Simulation summary

At the vdW-DF2 level, forsterite (Mg2SiO4) (Pnma) shows an isotropic shear modulus of 72.8 GPa, an isotropic Young's modulus of 181 GPa, an isotropic Poisson's ratio of 0.240, an elastic constant C11 of 183 GPa, an elastic constant C12 of 64.0 GPa and an elastic constant C13 of 55.7 GPa. Experiment gives it a shear modulus of 81.1 GPa (forsterite (olivine), single crystal, 298 K, isotropic average), a Young's modulus of 201.39 GPa (forsterite) and a Poisson's ratio of 0.239 (orthorhombic, polycrystal, 293 K, isotropic average from single-crystal data).
At the LAK level, layered perovskite Sr2RuO4 (I4/mmm) shows an isotropic shear modulus of 75.0 GPa, an isotropic Young's modulus of 191 GPa, an isotropic Poisson's ratio of 0.275, an elastic constant C11 of 286 GPa, an elastic constant C12 of 64.8 GPa and an elastic constant C13 of 83.0 GPa. Experimentally, it has a shear modulus of 66.8 GPa (a Voigt average, at room temperature, from the elastic constants, on a single crystal), a C11 of 235 GPa (single crystal, 4 K, pulse-echo ultrasound), a C12 of 106 GPa (single crystal, 300 K, resonant ultrasound spectroscopy) and a C13 of 85 GPa (tetragonal layered perovskite, single crystal, 4 K, resonant ultrasound spectroscopy).
At the r2SCAN0 level, hcp rhenium (P6_3/mmc, #194) shows an isotropic shear modulus of 201 GPa, an isotropic Young's modulus of 520 GPa, an isotropic Poisson's ratio of 0.296, an elastic constant C11 of 774 GPa, an elastic constant C12 of 293 GPa and an elastic constant C13 of 222 GPa. Measurements on Re (P63/mmc) find a shear modulus of 180 GPa (polycrystal), a Young's modulus of 460.91 GPa (hcp, annealed), a Poisson's ratio of 0.296 (hcp), a C11 of 618.2 GPa (hexagonal, single crystal, 298 K), a C12 of 270 GPa (single crystal, 300 K) and a C13 of 206 GPa (single crystal, 298 K).
At the r2SCAN+rVV10 level, gahnite (zinc aluminate) shows an isotropic shear modulus of 110 GPa, an isotropic Young's modulus of 282 GPa, an isotropic Poisson's ratio of 0.283, an elastic constant C11 of 309 GPa, an elastic constant C12 of 170 GPa and an elastic constant C13 of 170 GPa. Measurements on it find a shear modulus of 95.1 GPa (gahnite, Voigt-Reuss-Hill average, Brillouin scattering), a Young's modulus of 242 GPa (spinel, ceramic, fully dense), a C11 of 295 GPa (spinel, single crystal, 298 K, Brillouin scattering) and a C12 of 163 GPa (spinel, single crystal, 298 K, Brillouin scattering).
At the B3LYP level, geversite (platinum diantimonide) shows an isotropic shear modulus of 61.5 GPa, an isotropic Young's modulus of 152 GPa, an isotropic Poisson's ratio of 0.238, an elastic constant C11 of 212 GPa, an elastic constant C12 of 39.0 GPa and an elastic constant C13 of 39.0 GPa. In the lab, PtSb2 (Pa-3) shows a C11 of 260 GPa (pyrite, single crystal, 298 K, ultrasonic pulse-echo) and a C12 of 68 GPa (pyrite, single crystal, 298 K, ultrasonic pulse-echo).
At the RPBE level, ReB4 (rhenium tetraboride) (P6_3/mmc, #194) shows an isotropic shear modulus of 217 GPa, an isotropic Young's modulus of 524 GPa, an isotropic Poisson's ratio of 0.209, an elastic constant C11 of 550 GPa, an elastic constant C12 of 119 GPa and an elastic constant C13 of 117 GPa.
According to HSE06, B1 yttrium monosulfide has an isotropic shear modulus of 47.4 GPa, an isotropic Young's modulus of 123 GPa, an isotropic Poisson's ratio of 0.297, an elastic constant C11 of 244 GPa, an elastic constant C12 of 30.0 GPa and an elastic constant C13 of 30.0 GPa. Experiment gives it a shear modulus of 48.88 GPa (NaCl type, polycrystal), a Young's modulus of 125.5 GPa (single crystal, isotropic average of ultrasonic single-crystal elastic constants), a Poisson's ratio of 0.284 (NaCl type, polycrystal), a C11 of 250 GPa and a C12 of 20 GPa.
According to PBE0, Ca4Al6WO16 (I-43m) has an isotropic shear modulus of 37.5 GPa, an isotropic Young's modulus of 98.6 GPa, an isotropic Poisson's ratio of 0.315, an elastic constant C11 of 116 GPa, an elastic constant C12 of 75.4 GPa and an elastic constant C13 of 75.4 GPa.